DFT results

| Formula | Symmetry | Case | Method | Remark | Result | measured |
|---|---|---|---|---|---|---|
| tantalum nitride TaN | P6₃/mmc | - | PBEsol | - | wavenumber of the lowest-lying optical phonon at the Brillouin zone centre (negative if imaginary) 148.5 cm-1 | - |
| Rh-Co compound RhCo | P3̄m1 | - | SevenNet-0 (machine-learned potential) | - | C44 49.35 GPa; Poisson's ratio (Voigt–Reuss–Hill average) 0.362; longitudinal wave velocity of the polycrystalline aggregate 5.362 km s⁻¹; v_t (polycrystal) 2.496 km s⁻¹; elastic Debye temperature θ_D 358.3 K | - |
| A15 Nb₃Sb | - | -3.6% biaxial strain in the (001) plane | PBE | - | V/N 17.8 Å3/atom | unstrained Nb3Sb (Pm-3n): volume 18.24 Å³/atom (diffraction) |
| Bi₃As₅O₁₂ | P1 | - | SevenNet-0+D3(BJ) (machine-learned potential) | - | V/N 16.3 Å3/atom | - |
| lanthanum scandium tantalum oxide La₂ScTaO₇ | Cmmm | - | PBE | doubtful | hole effective mass (harmonic mean over directions) 1.487 m_0 | - |
| cubic BaTiO₃ | - | - | LDA | - | theoretical E_g 1.74 eV | band gap 3.41 eV (thermal gap from high-temperature equilibrium conductivity (above 600 C), conductivity minimum vs PO2) |
| lutetium scandium tantalum oxide LuScTa₂O₈ | Cm | - | PW91 | - | V/N 14.5 Å3/atom | - |
| GeCrTe₃ | - | sheet, +1.6% biaxial strain in its plane | PBEsol | - | net magnetization 0.60 Bohr magnetons per atom | - |
| silver gallium sulfide AgGaS₂ | Amm2 | - | r2SCAN | - | V/N 19.6 Å3/atom | AgGaS2 (I-42d): volume 21.15 Å³/atom (diffraction) |
| titanium bismuth iron oxide TiBiFe₂O₆ | R3 | +4.5% biaxial strain in the (0001) plane, other dimensions held | SevenNet-l3i5 (machine-learned potential) | - | energy relative to the unstrained structure 51.51 meV/atom; average in-plane stress (tensile positive) 13.92 GPa | - |
| ordered Pt₃Ge₀.₅Si₀.₅ | P4/mmm | at 1.5 GPa | PET-OMat-S (machine-learned potential) | - | V/N 15.2 Å3/atom | - |
| PdCuNiSn | Pmn21 | - | PBE | - | mass per unit volume 9.837 g/cm3; mean nearest-neighbour distance 2.683 Å; a-axis length 4.426 Å; lattice parameter b 4.772 Å; cell parameter along the c axis 5.553 Å; Pd-site bond length averaged over the 12 nearest neighbours 2.756 Å | - |
| molybdenum germanide MoGe₂ | Pnma | - | RPBE | - | density of states within about 0.4 eV of the Fermi energy 0.157 states/eV per atom | - |
| Hf₃Si₃N₈ | R3 | - | PET-MAD-S 1.6+D3(BJ) (machine-learned potential) | - | bulk modulus B 159 GPa | - |
| LaCuOSe | P4/nmm | on the lattice of LaCuOTe | GW (G₀W₀@PBE) | - | theoretical lowest direct bandgap 1.533 eV | unstrained LaCuOSe (P4/nmm): band gap 2.8 eV (powder, diffuse reflectance absorption edge) |
| tantalum oxide Ta₂O₅ | I4/mmm | at 1.5 GPa | PBE | - | V/N 19.1 Å3/atom | Ta2O5 (Pmmm) at ambient pressure: volume 12.73 Å³/atom (diffraction) |